compound	space group	case	theory	remark	result	experiment
MnCoSn2	P6/mmm	spins up-up-down	PBEsol	-	largest spin moment on one atom 2.126 μB; density of states within about 0.4 eV of the Fermi level 0.941 states/eV per atom; spin polarisation near the Fermi level -5.23 %	-
ScCu2O4	I41/a	-	HSE06	-	largest spin moment on one atom 0.450 μB	-
C$_4$H$_{14}$F$_2$CoN$_2$O$_6$	P2$_1$/c, no. 14	-	PBEsol+SOC	-	largest spin moment on one atom 2.635 μB; largest orbital moment on one atom, in size 0.221 μB	-
Sm$_3$S$_4$	I$\bar{4}$3d, no. 220	lattice parameters set to La$_3$S$_4$ values	TM	-	largest spin moment on one atom 5.194 μB	-
CuSbF$_6$	R$\bar{3}$, no. 148	-	HSE06	-	largest spin moment on one atom 0.080 μB	-
LaMnSbO6	P312	+1% biaxial strain in the (0001) plane	HISS	-	largest spin moment on one atom 2.821 μB	-
Cr$_3$AgSe$_8$	C2/m, no. 12	(010)-layered antiferromagnetic order	r2SCAN-L	-	largest spin moment on one atom 2.914 μB	-
Na$_2$Mn$_3$Cl$_8$	R$\bar{3}$m, no. 166	++− spin pattern	AM05	-	largest spin moment on one atom 4.482 μB; energy relative to the parallel start -10.94 meV per Mn atom	-
UWB$_4$	Cmmm, no. 65	+3% (001) biaxial strain, out-of-plane dimension fixed	AM05+SOC	doubtful	largest spin moment on one atom 0.551 μB	-
Mn2GeSe4	I-42m	-2.4% uniaxial strain along [001]	PBEsol	-	largest spin moment on one atom 3.895 μB; magnetocrystalline anisotropy (positive for an easy axis) -0.100 meV/atom; magnetocrystalline anisotropy per volume (positive for an easy axis) -0.667 MJ/m³; orbital moment of the most magnetic element 0.017 μB; energy relative to the unstrained cell 0.846 meV/atom	-
BaNi$_4$InO$_7$	F$\bar{4}$3m, no. 216	moments aligned in the same direction	HSE06	-	largest spin moment on one atom 1.768 μB	-
Pd2USi2	#139	-	HSE12	-	largest spin moment on one atom 2.545 μB	ordered moment = 2.2 μB (for U, give or take 0.1, at 5 K, by neutron diffraction, on a single crystal)